First-principles data

Q: What does r2SCAN give for NaInSn2 (P212121)?
A: The bulk modulus is 35 GPa.

Q: What does r2SCAN give for the rubidium platinum selenide RbPt2Se3 (R-3m)?
A: The net magnetic moment is 0.00 μB/atom.

Task: estimate the r2SCAN result for LiCaZn (C2/m).
Answer: formation energy -0.15 eV/atom

Task: estimate the r2SCAN result for BaPbSi2O6 (P21).
Answer: volume 15.9 Å³/atom
Experimentally, BaPbSi2O6 (Cmcm) has a volume of 15.51 Å³/atom (296 K, diffraction).

Q: What does r2SCAN give for the (10-10) face of intermetallic HfRuGa (P-62m)?
A: The surface energy is 1.98 J/m2.

Task: estimate the r2SCAN, for the best-conducting or the mean polarisation result for intermetallic Ta2Ni9Cu (P4/mmm) (remark: above a zero of ε1 at 0.39 eV that is too damped to count).
Answer: energy of the lowest plasmon for the best-conducting or the mean polarisation 16.34 eV

Q: What does optB86b-vdW give for HNSr (Pnma)?
A: The net magnetic moment is 0.00 μB/atom.

Task: estimate the r2SCAN result for the yttrium molybdenum oxide Y2Mo4O15 (P21/c).
Answer: electronic permittivity by r2SCAN 3.41

Q: What does HSE06 give for the niobium nitride Nb3N2 (R-3c) (remark: without scattering by electrons; metallic, and in good metals electrons carry most of the heat; the lattice part leaves out scattering by electrons, so may be too high)?
A: The electronic thermal conductivity by Wiedemann Franz at 300 K (r2SCAN) is 16.00 W/(m K), the lattice thermal conductivity along a at 300 K by the Boltzmann equation in HSE06 is 66.86 W/(m K), the lattice thermal conductivity along b at 300 K by the Boltzmann equation in HSE06 is 66.86 W/(m K), the lattice thermal conductivity along c at 300 K by the Boltzmann equation in HSE06 is 65.01 W/(m K), the mean lattice thermal conductivity with one isotope of each element at 300 K by the Boltzmann equation in HSE06 is 66.31 W/(m K) and the lattice thermal conductivity in its best direction at 300 K by the Boltzmann equation in HSE06 is 66.86 W/(m K).

Task: estimate the r2SCAN+rVV10 result for CsO12P4Y (C2/c).
Answer: volume 13.5 Å³/atom

Task: estimate the PBEsol+U+V (U and V by linear response) result for the titanium vanadium oxide Ti2VO5 (C2/c) (element: V).
Answer: largest moment of an atom by PBEsol+U+V 2.20 μB

Task: estimate the r2SCAN result for Ga4SnSb2Se (I-4).
Answer: bulk modulus 51 GPa

Task: estimate the r2SCAN+D4 result for TmOI (P4/nmm) (remark: 4f levels left out).
Answer: calculated band gap 3.78 eV

Q: What does isotropic Eliashberg theory in r2SCAN give for intermetallic Nb3Rh (Pm-3n)?
A: The superconducting temperature by isotropic Eliashberg theory in r2SCAN, with any correction for spin-orbit coupling is 0.4 K.

Q: What does HISS give for the magnesium gallium hydride MgGaH5 (Pnma)?
A: The calculated band gap by HISS is 5.52 eV and the calculated excess of the least direct gap over the band gap by HISS is 0.05 eV.

Q: What does G0W0@r2SCAN give for the potassium selenide K2Se5 (P212121) (start: r²SCAN)?
A: The least direct gap by G0W0 from r2SCAN is 1.93 eV and the excess of the least direct gap over the band gap by G0W0 from r2SCAN is 0.04 eV.

Task: estimate the r2SCAN result for AlFGeSr (P3m1).
Answer: shear modulus 39 GPa and Young's modulus 96 GPa

Q: What does r2SCAN give for ZnBeO2 (Pna21) (temperature: 300)?
A: The lattice thermal conductivity in its best direction at 300 K by the Boltzmann equation in r2SCAN is 24.02 W/(m K), the mean lattice thermal conductivity with one isotope of each element at 300 K by the Boltzmann equation in r2SCAN is 24.01 W/(m K), the share of the heat-carrying phonons' scattering that is by four-phonon collisions at 300 K by the Boltzmann equation in r2SCAN is 4.2 %, the free path beyond which half of the heat is carried at 300 K by the Boltzmann equation in r2SCAN is 200.1 nm, the lattice thermal conductivity along a at 300 K by the Boltzmann equation in r2SCAN is 20.73 W/(m K) and the lattice thermal conductivity along b at 300 K by the Boltzmann equation in r2SCAN is 23.82 W/(m K).

Task: estimate the HSE06 result for the lithium beryllium arsenide LiBeAs (P4/nmm).
Answer: lattice thermal conductivity in its best direction at 300 K by the Boltzmann equation in HSE06 10.56 W/(m K)

Q: What does r2SCAN+rVV10 give for the (210) face of intermetallic ScNi2Al (Fm-3m) (without spin polarization)?
A: The surface energy is 2.22 J/m2.

Task: estimate the r2SCAN result for ScRu4Ga3 (Im-3m).
Answer: density 9.70 g/cm³, energy above competing phases 9 meV/atom, cohesive energy 5.15 eV/atom and states at Fermi level 0.78 per eV per atom

Task: estimate the HSE06 result for the potassium copper phosphide K3Cu3P2 (R-3m).
Answer: calculated band gap 2.08 eV

Task: estimate the rev-vdW-DF2 result for Ga2S5 (C2/m).
Answer: net magnetic moment 0.00 μB/atom

Task: estimate the r2SCAN result for the cadmium zinc oxide CdZn2O3 (Imm2).
Answer: net magnetic moment 0.00 μB/atom